Computed values

compound; space group; system; functional; remark; result; lab value
Sn₂HfTiO₆; Amm2; +2.4% uniaxial strain along [001]; PBEsol; -; "directional harmonic mean hole mass ⟨1/m_h*⟩⁻¹ 0.498 m₀; strain energy 2.406 meV/atom; σ (uniaxial, tension positive) 2.632 GPa"; -
Sr2SnTiO6; P4/mmm; started as P4mm; B3LYP; -; calculated E_gap 3.6 eV; -
GeSi₃; P6̄m2; +1.5% biaxial strain in the (11-20) plane; PBEsol; without LO-TO splitting; highest Γ-point phonon frequency 483 cm-1; Si0.75Ge0.25 (diamond-type random alloy, Fd-3m): highest zone-centre phonon 502 cm⁻¹ (film, 300 K, Raman scattering)
CuGaCr2Se6; R3; +1% uniaxial strain along [0001], other dimensions held; PBE; -; magnetic moment per atom 0.4 μ_B/atom; -
MnFeCoPd; P4mm; -; LDA (VWN); -; "DOS within ~0.2 eV of E_F 1.204 states/eV per atom; average electron speed at the Fermi level 2.053 10⁵ m/s; spin polarization near the Fermi level 40.66 %; maximum spin magnetic moment on a single atom 2.596 μ_B"; -
LaSnAlTiO6; F-43m; -; PBEsol; -; atomic volume 11 Å3/atom; -
MoFe₂Al; I4/mmm; +2.25% biaxial strain in the (001) plane; LDA; -; magnetic moment per atom 0.0 μ_B/atom; -
Ga₄Te₂SeS; P3m1; -; PBE+D3(BJ); -; atomic volume 27 Å3/atom; -
Mo₃ReS₆Se₂; Cm; +1.5% shear strain between [100] and [010]; r2SCAN+D3(BJ); -; "⟨d_NN⟩ 2.409 Å; minimum first-shell coordination distance d_min of Re 2.356 Å; first-shell Re bond distance (max.) 2.490 Å"; -
CrMo₅N₆; P3̄m1; -; PET-OMat-S (machine-learned potential); without LO-TO splitting; highest Γ-point phonon frequency 560 cm-1; -
WVO4; Pmn21; +3% biaxial strain in the (010) plane; PBE; -; "first-shell V bond distance (max.) 2.086 Å; lattice strain perpendicular to the (010) planes -3.158 %"; -
ReMoO₆; P42₁2; -; PBEsol; -; "a 5.323 Å; c-axis lattice parameter 7.602 Å; mass per unit volume 5.830 g/cc; ⟨d_NN⟩ 1.857 Å; minimum first-shell coordination distance d_min of Re 1.814 Å; first-shell Re bond distance (max.) 1.935 Å"; -
Sr3Hf2O7; I4/mmm; on the lattice of Sr3Ti2O7; r2SCAN; -; electron effective mass 0.46 m₀; -
Nb2O5; I4/mmm; -; PBEsol; -; formation energy -2.6 eV/atom; Nb2O5 (phase not stated): formation enthalpy -1940 kJ/mol (298 K)
MgZnSSe; P3m1; at 3 GPa; HSE06@PBE; -; calculated smallest direct gap 3.136 eV; -
Cu₃TeS₃Cl; R3m; +3% shear strain between [1-100] and [11-20]; WC; -; electron effective mass 0.55 m₀; -